Computed values

| crystal | space group | system | lab value | method | remark | result |
|---|---|---|---|---|---|---|
| NbRu₁₁ | R32 | - | - | GFN1-xTB (tight binding) | - | C44 132.4 GPa |
| Hf₂GeSiO₈ | I-4 | under biaxial strain of -3% in the (110) plane | - | WC | - | calculated E_g (direct) 4.381 eV |
| Ba₂LaNbO₆ | C2/m | - | volume = 15.61 Å³/atom (300 K, diffraction) | SevenNet-0+D3(BJ) (machine-learned potential) | - | average volume per atom 16 Å³ per atom |
| FePt₃Ni₂ | Pmmm | - | - | WC | doubtful: it includes the strain energy of another functional's geometry | formation energy -0.1 eV/atom |
| lithium indium oxide | R-3m | under uniaxial strain of -1.5% in the [0001] direction | - | PBEsol | without LO-TO splitting | maximum zone-center phonon frequency (no LO-TO splitting) 487 1/cm |
| orthorhombic potassium thioantimonate | - | +2% equibiaxial strain in (001), other strain components zero | - | LDA | - | hole conductivity effective mass (directional harmonic mean) 1.817 m0 |
| LiTl₂InF₆ | Fm-3m | +2% [001] uniaxial strain, lateral dimensions fixed | - | PBEsol | - | calculated E_g (direct) 3.980 eV |
| Cu₄TiS₄ | I-42m | under biaxial strain of -4.5% in the (001) plane | - | LDA | - | calculated E_g (direct) 1.701 eV |
| BiTeF | P63mc | - | - | r2SCAN+D3(BJ) | without LO-TO splitting | maximum zone-center phonon frequency (no LO-TO splitting) 216 1/cm |
| CaCd₂As₂ | P-3m1 | under biaxial strain of -0.5% in the (0001) plane | - | PBE | - | lowest q = 0 optical phonon frequency ν_opt (minus sign if imaginary) 64.02 1/cm |
| MoSTe | P3m1 | under biaxial strain of +2% in the (0001) plane | - | rVV10 | - | average volume per atom 23 Å³ per atom |
| WTiO₄ | Cmmm | - | - | PBEsol | doubtful: it includes the strain energy of another functional's geometry | formation energy -2.5 eV/atom |